PZT 50/50 [Pmm2], +1% biaxial strain in the (100) plane
functional: HSE06
calculated smallest direct gap: 3.600 eV

anatase titanium dioxide, -2.25% uniaxial strain along [001]
functional: HSE06
calculated smallest direct gap: 3.800 eV
expt.: unstrained TiO2 (anatase, I41/amd): smallest direct gap 3.98 eV (experiment quoted from earlier work)

In2B3N5 [Fmm2]
functional: HSE06@PBE
calculated smallest direct gap: 3.699 eV

SrBi2O4, two-dimensional crystal
functional: LAK
calculated smallest direct gap: 3.299 eV

CdSnF6 [R-3], +4.5% biaxial strain in the (0001) plane, other dimensions held
functional: LDA
remark: doubtful: it relaxed to a cell whose proportions differ from the given one's by over 8%
calculated smallest direct gap: 3.654 eV

KNaZn2F6 [Fm-3m], +1.5% uniaxial strain along [001]
functional: HSE06@PBE
calculated smallest direct gap: 5.818 eV

half-Heusler titanium cobalt antimonide, at 4 GPa
functional: B3LYP
calculated smallest direct gap: 2.978 eV

tetragonal germanium dioxide, +1.6% biaxial strain in the (001) plane, other dimensions held
functional: HSE06@PBE
calculated smallest direct gap: 3.532 eV
expt.: unstrained GeO2 (rutile, P42/mnm): band gap 4.68 eV (10 K, optical absorption)

cubic cesium lead fluoride, -0.75% uniaxial strain along [001]
functional: PBEsol
calculated smallest direct gap: 2.476 eV

Na3BS3 [C2/c], +4.5% shear strain between [001] and [010]
functional: rSCAN
calculated smallest direct gap: 3.027 eV

tungsten trisulfide [P-42_1m]
functional: PBE
remark: doubtful
calculated smallest direct gap: 1.154 eV

InS [R3m]
functional: LDA (VWN)
calculated smallest direct gap: 0.485 eV
expt.: InS (Pnnm): smallest direct gap 2.44 eV (single crystal, 300 K, optical measurements)

gallium(II) sulfide, two-dimensional crystal, +1.5% uniaxial strain in its plane, at right angles to a shortest lattice vector
functional: PBE
calculated smallest direct gap: 2.312 eV

Cs4ZnCl6 [Im-3m], +3% uniaxial strain along [001]
functional: HSE06@PBE
calculated smallest direct gap: 5.328 eV

Sc2Ga2Al3N7 [Cm], -3.6% biaxial strain in the (001) plane
functional: GLLB-SC
calculated smallest direct gap: 4.364 eV

ZnCdSi2O6 [Cm], +1.5% biaxial strain in the (010) plane
functional: HSE06@PBE
calculated smallest direct gap: 2.873 eV